{"formula": "Ga6Se7", "sg": "P21/m", "case": "at 8 GPa", "xc": "PBEsol", "lattice parameter a [Å]": 8.458, "unit cell dimension b [Å]": 3.712, "lattice parameter c [Å]": 15.79, "crystallographic density Dx [g cm⁻³]": 6.618, "mean NN distance [Å]": 2.501, "shortest Se–X distance (X in the first shell) [Å]": 2.450}
{"formula": "CdHg2Te3", "sg": "C2, no. 5", "case": "ε_[100] = -0.75%, uniaxial", "xc": "PBEsol", "lattice parameter a [Å]": 7.733, "unit cell dimension b [Å]": 4.542, "lattice parameter c [Å]": 10.24, "crystallographic density Dx [g cm⁻³]": 8.281, "mean NN distance [Å]": 2.746, "shortest Cd–X distance (X in the first shell) [Å]": 2.797}
{"formula": "AgCrSSe", "sg": "R3m", "case": "at 3 GPa", "xc": "PBE", "lattice parameter a [Å]": 3.589, "lattice parameter c [Å]": 20.62, "crystallographic density Dx [g cm⁻³]": 5.867, "mean NN distance [Å]": 2.426, "shortest Se–X distance (X in the first shell) [Å]": 2.536, "d_max from Se to its first coordination shell [Å]": 2.765}
{"formula": "EuAg5In", "sg": "Pnma, no. 62", "measured": "a = 9.121, b = 5.645, c = 11.437 Å (on the paper's own axes)", "xc": "PBE+U", "lattice parameter a [Å]": 9.176, "unit cell dimension b [Å]": 5.796, "lattice parameter c [Å]": 11.49}
{"formula": "FeMn3Zn4", "sg": "P4/mmm", "case": "+2% biaxial strain in the (001) plane", "xc": "PBEsol", "lattice parameter a [Å]": 5.386, "lattice parameter c [Å]": 3.495, "crystallographic density Dx [g cm⁻³]": 7.900, "mean NN distance [Å]": 2.580, "shortest Mn–X distance (X in the first shell) [Å]": 2.584, "d_max from Mn to its first coordination shell [Å]": 2.693}
{"formula": "Sr3CoIrO6", "sg": "R-3c, no. 167", "measured": "a = 9.598, c = 11.138 Å (4 K, neutron powder diffraction)", "xc": "PBEsol", "lattice parameter a [Å]": 9.551, "lattice parameter c [Å]": 11.00, "crystallographic density Dx [g cm⁻³]": 6.992, "mean NN distance [Å]": 2.147, "shortest O–X distance (X in the first shell) [Å]": 2.021, "d_max from O to its first coordination shell [Å]": 2.134}
{"formula": "HfPtTe4", "sg": "P2/m, no. 10", "xc": "PBE+D3(BJ)", "lattice parameter a [Å]": 6.085, "unit cell dimension b [Å]": 3.996, "lattice parameter c [Å]": 6.678, "crystallographic density Dx [g cm⁻³]": 9.042, "mean NN distance [Å]": 2.771, "interaxial angle β in the conventional cell [degrees]": 91.15}
{"formula": "PtCu2", "sg": "P-3m1, no. 164", "case": "(0001)-plane biaxial strain: +1%", "xc": "PBE", "lattice parameter a [Å]": 2.726, "lattice parameter c [Å]": 6.341, "crystallographic density Dx [g cm⁻³]": 13.11, "mean NN distance [Å]": 2.583, "shortest Cu–X distance (X in the first shell) [Å]": 2.530, "d_max from Cu to its first coordination shell [Å]": 2.726}